First-principles data

Formula, Space group, System, Method, Remark, Result, experiment
ScCu2, I4/mmm, at 10 GPa, r2SCAN, -, DOS near EF (about ±0.2 eV) 0.332 states/eV per atom; mean Fermi speed 5.537 10⁵ m/s, -
Ba1 Hg2 P2, "I4/mmm, tetragonal", -, LDA, -, DOS near EF (about ±0.2 eV) 0.370 states/eV per atom, -
Hf1 S2 Te2 W1, "P-6m2, hexagonal", -3% biaxial strain in the (0001) plane, LDA (VWN), -, DOS near EF (about ±0.2 eV) 0.538 states/eV per atom, -
Cu1 O2 Sn1, "P4mm, tetragonal", -, LDA, doubtful, DOS near EF (about ±0.2 eV) 0.408 states/eV per atom; mean Fermi speed 3.453 10⁵ m/s, -
β-Co, -, -, AM05, -, DOS near EF (about ±0.2 eV) 1.140 states/eV per atom; mean Fermi speed 3.779 10⁵ m/s; DOS spin polarization near EF -73.29 %; highest spin magnetic moment among all atomic sites 1.680 Bohr magnetons, "Co (cubic close-packed (fcc), nanocrystalline, Fm-3m): ordered moment = 1.8 μB (film, 21.6 nm, for Co, 300 K, SQUID magnetometry)"
Nb1 O4 Zr1, "P-4m2, tetragonal", "+2.4% biaxial strain in the (001) plane, other dimensions held", PBEsol, "doubtful: the average over energy may be far from the value at the Fermi level itself, and can even change the other way", DOS near EF (about ±0.2 eV) 0.634 states/eV per atom, -
Au2 Br1 Cl1, "Amm2, orthorhombic", -, PBE, doubtful: it relaxed to a cell whose proportions differ from the given one's by over 8%, DOS near EF (about ±0.2 eV) 0.197 states/eV per atom; mean Fermi speed 3.134 10⁵ m/s, -
Ni1 Pd1, "R-3m, rhombohedral", -, WC, -, DOS near EF (about ±0.2 eV) 1.585 states/eV per atom; mean Fermi speed 2.895 10⁵ m/s; DOS spin polarization near EF -78.67 %; highest spin magnetic moment among all atomic sites 0.812 Bohr magnetons, -
Mo1 Ru1 V2, "Fm-3m, cubic", at 6 GPa, PBEsol, -, DOS near EF (about ±0.2 eV) 0.516 states/eV per atom, -
C1 Ge2 Si1, "Pmm2, orthorhombic", at 12 GPa, GFN1-xTB (tight binding), -, DOS near EF (about ±0.2 eV) 0.281 states/eV per atom, -
Nb2CS, P63/mmc, on the lattice of Zr2CS, rSCAN, -, DOS near EF (about ±0.2 eV) 0.452 states/eV per atom, -
W3Ni2, P4/mmm, -, PBE, doubtful, DOS near EF (about ±0.2 eV) 0.835 states/eV per atom, -
Cs2 F6 Mn1 Na1, "Fm-3m, cubic", -, PBEsol, -, DOS near EF (about ±0.2 eV) 0.499 states/eV per atom; DOS spin polarization near EF 100 %; highest spin magnetic moment among all atomic sites 3.613 Bohr magnetons, -
Fe4Co3Pd, P4/mmm, -, AM05, -, DOS near EF (about ±0.2 eV) 0.692 states/eV per atom; DOS spin polarization near EF -58.13 %; highest spin magnetic moment among all atomic sites 2.803 Bohr magnetons, -
O4 Ta1 Ti1, "Cmmm, orthorhombic", at 5 GPa, PBEsol, -, DOS near EF (about ±0.2 eV) 0.564 states/eV per atom; DOS spin polarization near EF 22.74 %; highest spin magnetic moment among all atomic sites 0.235 Bohr magnetons, -
C1 Si1, "P-6m2, hexagonal", -, LDA, -, DOS near EF (about ±0.2 eV) 0.287 states/eV per atom; mean Fermi speed 10.76 10⁵ m/s; relative energy vs. the R3m polymorph 1265 meV per atom, -
HfTiSi4, F222, -, revTPSS, -, DOS near EF (about ±0.2 eV) 0.347 states/eV per atom, -
WMoGeSi3, Amm2, -2.25% uniaxial strain along [010], optB88-vdW, doubtful, DOS near EF (about ±0.2 eV) 0.126 states/eV per atom, -
211 MAX phase Zr₂AlC, -, -, LDA, -, DOS near EF (about ±0.2 eV) 0.338 states/eV per atom, -
Sc3GaSi, Pm-3m, -, r2SCAN, doubtful, DOS near EF (about ±0.2 eV) 0.438 states/eV per atom, -
TiRh, P4/mmm, +2.4% biaxial strain in the (001) plane, rSCAN, -, DOS near EF (about ±0.2 eV) 1.196 states/eV per atom; mean Fermi speed 3.657 10⁵ m/s, -
Al3 C3 In1, "P-6m2, hexagonal", -, LDA, -, DOS near EF (about ±0.2 eV) 0.266 states/eV per atom, -
PdSi, Pmmn, at 8 GPa, vdW-DF-cx, -, DOS near EF (about ±0.2 eV) 0.244 states/eV per atom; mean Fermi speed 7.255 10⁵ m/s, -
Hf1 N1 Ti1, "Cmmm, orthorhombic", -, optB88-vdW, -, DOS near EF (about ±0.2 eV) 0.456 states/eV per atom, -
HFeS2, Cmcm, at 9 GPa, PBE, doubtful, DOS near EF (about ±0.2 eV) 0.752 states/eV per atom, -
Ni1 Ru2, "Cmme, orthorhombic", on the lattice of Fe2Ni, optB86b-vdW, -, DOS near EF (about ±0.2 eV) 1.651 states/eV per atom, -
C1 Sn5, "P3m1, trigonal", -, SCAN, -, DOS near EF (about ±0.2 eV) 0.269 states/eV per atom, -
Cd1 Li2 Mg1, "P6₃/mmc, hexagonal", -, PBE, -, DOS near EF (about ±0.2 eV) 0.465 states/eV per atom, -
hexagonal WC, "P-6m2, hexagonal", +2.4% shear strain between [1-100] and [11-20], WC, -, DOS near EF (about ±0.2 eV) 0.146 states/eV per atom; total energy per atom referenced to zero strain 4.283 meV per atom; shearing stress (τ) 5.708 GPa, -
Os1 Si1, "Pm-3m, cubic", +1.5% shear strain between [110] and [001], PBE+SOC, doubtful, DOS near EF (about ±0.2 eV) 0.122 states/eV per atom, -
Cr1 Li2 O2, "P-3m1, trigonal", -, revTPSS, -, DOS near EF (about ±0.2 eV) 0.271 states/eV per atom; DOS spin polarization near EF -50.29 %; highest spin magnetic moment among all atomic sites 1.940 Bohr magnetons, -
Co3 Mn5 Pt2, "P4/mmm, tetragonal", -, PBE, -, DOS near EF (about ±0.2 eV) 0.819 states/eV per atom; DOS spin polarization near EF 60.19 %; highest spin magnetic moment among all atomic sites 3.633 Bohr magnetons, -